| Formula | Space group | Case | Functional | Remark | Result | observed |
|---|---|---|---|---|---|---|
| LiAgTa2O6 | R32, rhombohedral | - | DFT-PBEsol | - | harmonic average of the effective mass of holes over crystal directions 1.859 m₀ | - |
| alpha-GeSe | Pnma, orthorhombic | - | rev-vdW-DF2 | - | lattice parameter a 11.07 Å; cell length b 3.898 Å; c 4.371 Å; volumetric mass density 5.339 g/cm^3; mean nearest-neighbor separation 2.584 Å; minimum first-shell distance around Ge 2.584 Å | a = 10.818, b = 3.833, c = 4.388 Å (powder XRD, on the paper's own axes), density = 5.6 g/cm³ (orthorhombic, 298 K) |
| AgCrSe2 | R3m, rhombohedral | spin-paired calculation | DFT-PBEsol | - | average volume per atom 17.6 Å³ per atom | AgCrSe2 (R3m): volume = 20.66 Å³/atom (4 K, diffraction) |
| Ti2SnO6 | C222, orthorhombic | - | rigid-ion Morse (force field) | - | G_VRH 12.92 GPa; Young's modulus (Voigt–Reuss–Hill average) 36.84 GPa | - |
| spinel MgGa2O4 | Fd-3m, cubic | - | DFT-PBE | - | calculated bandgap energy 3.14 eV | - |
| HfSSe | P3m1, trigonal | - | optB88-vdW | without LO-TO splitting | ω_max(Γ) 294 cm⁻¹ | - |
| TaW4Mo3 | Cmmm, orthorhombic | - | DFT-PBEsol | - | mean density of states in a window of roughly ±0.2 eV centred on E_F 0.459 states/eV per atom | - |
| Ge2S3Se | - | sheet, on the lattice of Sn2S3Se | DFT-PBE | doubtful | electron band mass 0.38 m₀ | - |